Computed values

TaNbRu3 (No. 63) by MS-PBEl => volume 15.5 Å³/atom
inverse Heusler Mn2RuSn, (111) biaxial strain, ε = -1% by DFT (PBEsol) (remark: doubtful) => volume 13.8 Å³/atom
NbW2RuC4 (Cmm2) by PET-OMat-S (machine-learned potential) => volume 10.6 Å³/atom
FrCsAgGaCl6 (No. 216) by DFT (r2SCAN) => volume 27.4 Å³/atom
Au2AlBSe4 (No. 82) by PET-OMAD-S (machine-learned potential) => volume 21.1 Å³/atom
V3MoO6 (No. 146) by r²SCAN+D3(BJ) (remark: doubtful) => volume 10.1 Å³/atom
KNa2P (No. 59), (001) biaxial strain, ε = +1.5% by hybrid DFT (HSE06) => volume 28.4 Å³/atom
WVRu6 (No. 187) by hybrid DFT (HSE06) => volume 13.5 Å³/atom
LiAgAlGaS4 (No. 82) by DFT (PBEsol) => volume 20.1 Å³/atom
alpha-GeSe, uniaxial strain ε = +0.5% along [010] by DFT-LDA => volume 21.8 Å³/atom; vs lab value: unstrained GeSe (Pnma): volume 22.91 Å³/atom (diffraction)
ZnAl2Se4 (I-42m) by PET-MAD-S 1.6 (machine-learned potential) => volume 24.0 Å³/atom; vs lab value: ZnAl2Se4 (I-4): volume 23.58 Å³/atom (diffraction)
CdSn4Se5 (No. 87) by DFT (r2SCAN) => volume 26.6 Å³/atom
VAlO2 (No. 166) by r²SCAN+D3(BJ) (remark: doubtful: the cells may be in different spin or electronic states, so their differences needn't come from the stated change) => volume 10.3 Å³/atom
MgAl2ZrO6 (No. 164) by DFT (r2SCAN) => volume 10.6 Å³/atom
BeHgZnS3 (No. 44), (100) biaxial strain, ε = +0.75% by DFT (r2SCAN) => volume 19.8 Å³/atom
baddeleyite-type NbNO by MACE-MPA-0 (machine-learned potential) => volume 11.1 Å³/atom; vs lab value: volume 10.65 Å³/atom (diffraction)
cubic BaMoO3, uniaxial strain ε = +1% along [001] by HSE12s => volume 12.8 Å³/atom
zinc-blende CdSe, (111) biaxial strain, ε = -1.5% by DFT (r2SCAN) => volume 28.4 Å³/atom; vs lab value: unstrained CdSe (P63mc): volume 28.05 Å³/atom (diffraction)
LaHf3 (No. 65) by DFT (PBEsol) => volume 23.6 Å³/atom
HfScIn (P4/nmm) by rMS-RPBEl => volume 23.7 Å³/atom
Na2CdHfSe2Te2 (No. 42) by r²SCAN+D3(BJ) => volume 33.6 Å³/atom
K2CaZrS4 (P2/m) by DFT (r2SCAN) => volume 24.8 Å³/atom
LaSF (P-6m2) by AM05 => volume 19.5 Å³/atom; vs lab value: LaSF (P4/nmm): volume 19.09 Å³/atom (diffraction)
HfO2 (P42/nmc) by rev-vdW-DF2 => volume 11.0 Å³/atom; vs lab value: HfO2 (P21/c): volume 11.53 Å³/atom (diffraction)